{"compound": "Pb2SeTe", "space_group": "P4/nmm", "method": "DFT-LDA", "remark": "without LO-TO splitting", "ω_max(Γ) [cm⁻¹]": 126}
{"compound": "SrLi4Sb2", "space_group": "#166", "method": "r2SCAN meta-GGA", "formation energy from the elements [eV/atom]": -0.9}
{"compound": "Co7Al", "space_group": "Fm-3m", "system": "-1.5% uniaxial strain along [001]", "method": "r2SCAN meta-GGA", "remark": "without LO-TO splitting", "ω_max(Γ) [cm⁻¹]": 381}
{"compound": "Mg2CdS2Se", "space_group": "#160", "system": "at 2 GPa", "method": "PET-OMat-S+D3(BJ) (machine-learned potential)", "remark": "without LO-TO splitting", "ω_max(Γ) [cm⁻¹]": 360}
{"compound": "GaLiGe", "space_group": "#216", "system": "on the lattice of LiAlGe", "method": "DFT-LDA", "D(E) averaged from about 0.2 eV below to about 0.2 eV above EF [states/eV per atom]": 0.032}
{"compound": "tetragonal silver thiogallate", "system": "+1.2% uniaxial strain along [110]", "method": "MACE-MPA-0 (machine-learned potential)", "remark": "without LO-TO splitting", "ω_max(Γ) [cm⁻¹]": 325, "experiment": "unstrained AgGaS2 (I-42d): highest zone-centre phonon = 368.3 cm⁻¹ (E(TO) mode)"}
{"compound": "BiZn3I3", "space_group": "#6", "method": "r2SCAN+D3(BJ)-ATM", "remark": "without LO-TO splitting", "ω_max(Γ) [cm⁻¹]": 218}
{"compound": "PdPt4MgSb", "space_group": "#123", "method": "r2SCAN+SOC", "average volume per atom [A^3/atom]": 17}
{"compound": "SnSeS4", "space_group": "#10", "method": "optB88-vdW", "formation energy from the elements [eV/atom]": -0.2}
{"compound": "GaCsSe2", "space_group": "#15", "method": "r2SCAN meta-GGA", "lattice constant a [Å]": 7.758, "b lattice parameter [Å]": 12.69, "lattice constant c [Å]": 6.196, "density [g/cm³]": 4.279, "average nearest-neighbour interatomic distance [Å]": 2.768, "interaxial angle β in the conventional cell [degrees]": 113.5, "experiment": "a = 11.048 Å (293 K, powder X-ray diffraction, on the paper's own axes)"}
{"compound": "YBO3 (yttrium borate)", "space_group": "#11", "method": "HSE06 hybrid DFT", "calculated electronic band gap [eV]": 6.2}
{"compound": "Sn3NO4F3", "space_group": "R3", "system": "at 5 GPa", "method": "r2SCAN meta-GGA", "remark": "without LO-TO splitting", "ω_max(Γ) [cm⁻¹]": 1370}